Computed values

| Formula | Symmetry | Case | lab value | Method | Remark | Result |
|---|---|---|---|---|---|---|
| Cu₄AuAgSn₄ | Pm, no. 6 | in the Pd₄AuAgSn₄ lattice | - | WC | - | density of electronic states g(E) within roughly 0.2 eV on either side of the Fermi level 0.361 states/eV per atom |
| Ti3Pb | P63/mmc | - | - | DFT (PBEsol) | - | density of electronic states g(E) within roughly 0.2 eV on either side of the Fermi level 1.117 states/eV per atom |
| Pt2SSe3 | Cm | +1.6% biaxial strain in the (100) plane | - | DFT-LDA | - | density of electronic states g(E) within roughly 0.2 eV on either side of the Fermi level 0.213 states/eV per atom; energy difference ΔE with respect to the unstrained lattice 5.222 meV per atom; ⟨σ∥⟩ (tension positive) 2.796 GPa |
| BiTe | R3̄m, no. 166 | - | - | DFT (PBE) | - | density of electronic states g(E) within roughly 0.2 eV on either side of the Fermi level 0.644 states/eV per atom |
| AuFeOS | R3m, no. 160 | (0001) biaxial strain, ε = +1.2% | - | r2SCAN meta-GGA | doubtful: the average over energy may be far from the value at the Fermi level itself, and can even change the other way | density of electronic states g(E) within roughly 0.2 eV on either side of the Fermi level 0.421 states/eV per atom; mean Fermi speed 3.307 10⁵ m/s; spin polarization near the Fermi level -32.48 % |
| RuCu₂Al₆ | I4/mmm, no. 139 | - | - | r2SCAN meta-GGA | - | density of electronic states g(E) within roughly 0.2 eV on either side of the Fermi level 0.378 states/eV per atom |
| IrNi₃Si₄ | Pm, no. 6 | (100) biaxial strain, ε = +1% | - | DFT (PBE) | - | density of electronic states g(E) within roughly 0.2 eV on either side of the Fermi level 0.278 states/eV per atom; ⟨σ∥⟩ (tension positive) 2.265 GPa |
| SmNiFeSn₂ | I4̄m2, no. 119 | 2 GPa | - | DFT (PBEsol) | - | density of electronic states g(E) within roughly 0.2 eV on either side of the Fermi level 2.575 states/eV per atom; spin polarization near the Fermi level 61.21 %; highest spin moment of any atom 5.429 μB |
| L12 AuCu₃ | Pm3̄m, no. 221 | - | C11 = 190.7 GPa (fcc, single crystal, ordered), C12 = 138.3 GPa (single crystal); AuCu3 (fcc, Fm-3m): Young's modulus = 114.74 GPa (polycrystal) | DFT (PBEsol) | - | density of electronic states g(E) within roughly 0.2 eV on either side of the Fermi level 0.256 states/eV per atom; mean Fermi speed 8.678 10⁵ m/s; arithmetic mean of the Voigt and Reuss shear moduli 55.92 GPa; Hill Young's modulus EH 151.2 GPa; elastic stiffness c11 213.5 GPa; elastic stiffness c12 147.9 GPa |
| α′-Ag₃In | Pm3̄m, no. 221 | 10 GPa | - | DFT-LDA | doubtful | density of electronic states g(E) within roughly 0.2 eV on either side of the Fermi level 0.271 states/eV per atom |
| VW3MoC4N | Cm | - | - | DFT-LDA | - | density of electronic states g(E) within roughly 0.2 eV on either side of the Fermi level 0.177 states/eV per atom |
| ordered FeSn₀.₂₅Si₀.₇₅ | R3, no. 146 | - | - | DFT (PBE) | - | density of electronic states g(E) within roughly 0.2 eV on either side of the Fermi level 0.845 states/eV per atom; spin polarization near the Fermi level -68.10 %; highest spin moment of any atom 1.399 μB |
| Pb₂SrInO₆ | Fm3̄m, no. 225 | - | - | r2SCAN meta-GGA | - | density of electronic states g(E) within roughly 0.2 eV on either side of the Fermi level 0.952 states/eV per atom |
| Fe₂CS | Pmc2₁, no. 26 | - | - | DFT (PBE) | - | density of electronic states g(E) within roughly 0.2 eV on either side of the Fermi level 0.445 states/eV per atom; spin polarization near the Fermi level -8.65 %; highest spin moment of any atom 0.412 μB |
| fcc Co | - | - | Young's modulus = 199.7 GPa (β (fcc), 298 K), C11 = 225 GPa (298 K); Co (P63/mmc): shear modulus = 76.532 GPa | DFT (PBE) | - | density of electronic states g(E) within roughly 0.2 eV on either side of the Fermi level 1.169 states/eV per atom; mean Fermi speed 3.744 10⁵ m/s; spin polarization near the Fermi level -73.76 %; arithmetic mean of the Voigt and Reuss shear moduli 100.7 GPa; Hill Young's modulus EH 261.1 GPa; elastic stiffness c11 293.4 GPa |
| ordered Sn₀.₅Ge₀.₂₅Si₀.₂₅ | Pmm2, no. 25 | - | - | DFT (PBE) | doubtful | density of electronic states g(E) within roughly 0.2 eV on either side of the Fermi level 0.079 states/eV per atom |